Calculations on orthorhombic PtNiGe2 (Pmc2_1) with PET-OMat-S (machine-learned potential) yield a mean atomic volume of 15.2 Å3/atom.
With DFT-LDA, we obtain for hexagonal BiVS4 (P-6m2) (+2.4% uniaxial strain along [11-20]) a calculated electronic band gap of 0.00 eV.
Calculations on monoclinic ordered Mg0.25Cd0.25Zn0.5O (Cm) with HSE06@PBE yield a calculated electronic band gap of 2.36 eV.
Calculations on tetragonal ordered Sr0.5Ba0.5HfO3 (P4/mmm) with MACE-MPA-0+D3(BJ) (machine-learned potential) yield a ΔE_f of -3.62 eV atom⁻¹.
With GGA-PBEsol, we obtain for aluminum nitride (AlN) a hole effective mass (harmonic mean over directions) of 0.673 m0.
With GGA-PBE, we obtain for hexagonal RuCuZn4 (P6/mmm) (on the lattice of NiCuZn4) an average distance from each atom to its closest neighbor of 2.484 Å and a ⟨d⟩ from the Ru site to its 14 NNs of 2.720 Å.
Calculations on trigonal InBNP (P3m1) (at 12 GPa) with PET-OMat-S (machine-learned potential) yield a mean atomic volume of 13.0 Å3/atom.
Calculations on tetragonal CuGa (P4/mmm) with PET-MAD-S 1.6 (machine-learned potential) (remark: without LO-TO splitting) yield a highest Γ-point phonon frequency of 185 1/cm.
Calculations on GePb3 (P-4m2) with PET-MAD-S 1.6 (machine-learned potential) yield a mean atomic volume of 36.6 Å3/atom.
Calculations on Ba2CdSnH8 (P4mm) with PBE+D3(BJ) yield a ΔE_f of -0.17 eV atom⁻¹.
Calculations on orthorhombic Na2YS2F (Cmmm) (on the lattice of Na2YSe2F) with SevenNet-0 (machine-learned potential) yield a VRH shear modulus G of 21.26 GPa, a polycrystalline Young's modulus (Hill) of 54.17 GPa, an isotropic Poisson ratio (VRH) of 0.274, a v_L (polycrystal) of 5.241 km/s, a polycrystalline transverse sound velocity of 2.925 km/s and a Debye temperature from elastic wave velocities of 334.8 K.
Calculations on orthorhombic ordered NbS1.5Te0.5 (Pmn2_1) with PBE+D3(BJ) yield a density of states within about 0.4 eV of the Fermi energy of 0.661 states/eV per atom, a VRH shear modulus G of 22.41 GPa, a polycrystalline Young's modulus (Hill) of 58.00 GPa and an isotropic Poisson ratio (VRH) of 0.294.
Calculations on cubic Co2ZnAs (Fm-3m) with GGA-PBE yield a ΔE_f of -0.01 eV atom⁻¹.
Calculations on Td-tantalum iridium telluride (-1% biaxial strain in the (001) plane) with r²SCAN+D3(BJ) yield a mean atomic volume of 26.3 Å3/atom.
With GGA-PBEsol, we obtain for α-gallium(III) oxide (R-3c) (-1% biaxial strain in the (0001) plane) an E(ε) − E(0) of 3.039 meV per atom and an average of the two in-plane principal stresses (tension taken as positive) of -4.717 GPa.
With GGA-PBEsol, we obtain for a 2D slab of ordered Hf0.5Zr0.5SnS4 (on the lattice of HfZrSn2Se8) an E_vac − E_CBM of 6.32 eV.
Calculations on cubic tin(IV) nitride (Sn3N4) (I-43d) (at 20 GPa) with GGA-PBEsol yield a calculated E_g^dir of 1.499 eV. When Sn3N4 (Fd-3m) at ambient pressure is measured, the band gap is 1.6 eV (powder, soft X-ray absorption and emission spectroscopy).
Calculations on orthorhombic ordered CdS0.75Se0.25 (Pmm2) (+1.6% biaxial strain in the (001) plane) with r²SCAN yield a calculated electronic band gap of 1.32 eV.
Calculations on NaAgCl2 (R-3m) with LAK yield an electron effective mass of 0.39 m0.
With GGA-PBEsol, we obtain for tetragonal InBiSb2 (P-4m2) (on the lattice of InAuSb2) an average distance from each atom to its closest neighbor of 2.695 Å and a ⟨d⟩ from the Bi site to its 4 NNs of 2.828 Å.
Calculations on orthorhombic K3MnPb4 (Pmmn) with GGA-PBE yield a unit-cell edge length a of 7.116 Å, a b lattice parameter of 13.26 Å and a cell length c of 6.722 Å.
Calculations on monoclinic MgCd2Zn3O6 (Cm) (+2.4% biaxial strain in the (100) plane) with GGA-PBEsol yield a calculated E_g^dir of 0.483 eV.
With GGA-PBE, we obtain for orthorhombic Sr2Cu3InO7 (Pmmm) (at 8 GPa) a longest In bond length in the first coordination shell of 2.324 Å and a volumetric change of -5.609 %.
Calculations on orthorhombic Al3B5N8 (Pmm2) (at 3 GPa) with HSE06@PBE yield a calculated E_g^dir of 4.946 eV.
With GGA-PBEsol, we obtain for orthorhombic Fe3CoPdNi (Amm2) (-1.5% uniaxial strain along [001]) a density of states within about 0.2 eV of the Fermi energy of 0.865 states/eV per atom, a spin polarization near E_F of -50.35 %, a largest atomic spin magnetic moment of 2.765 Bohr magnetons, an E(ε) − E(0) of 0.898 meV per atom and an applied uniaxial stress (σ > 0 for tension) of -1.637 GPa.
With MACE-MPA-0+D3(BJ) (machine-learned potential), we obtain for orthorhombic Cs2Se3 (Cmc2_1) (remark: doubtful: it relaxed to a cell whose proportions differ from the given one's by over 8%) a mean atomic volume of 38.2 Å3/atom. Measurements on it find a volume of 37.86 Å³/atom (diffraction).
Calculations on orthorhombic CoAgGaSb (Pmn2_1) with GGA-PBE yield a mean atomic volume of 17.6 Å3/atom.
Calculations on hexagonal Ni6GeSi2 (P-62m) with DFT-LDA (remark: doubtful: it includes the strain energy of another functional's geometry) yield a ΔE_f of -0.51 eV atom⁻¹.
With SevenNet-0+D3(BJ) (machine-learned potential), we obtain for tetragonal SnZnO2 (P4mm) a lowest zone-center optical phonon frequency (negative if imaginary) of -144.8 1/cm.
With r²SCAN, we obtain for Hf4CN3 (Pm-3m) a bulk modulus K of 283 GPa.
With GGA-PBE, we obtain for Zn2SiO4 (I-42d) (+2.25% shear strain between [110] and [001]) a calculated E_g^dir of 2.712 eV. Experiment gives unstrained Zn2SiO4 (willemite, R-3) a band gap of 5.4 eV.
With PET-MAD-S 1.6 (machine-learned potential), we obtain for rhombohedral antimony (+1.5% uniaxial strain along [11-20]) a mean atomic volume of 31.8 Å3/atom. Measurements on unstrained Sb (R-3m) find a volume of 29.96 Å³/atom (4 K, diffraction).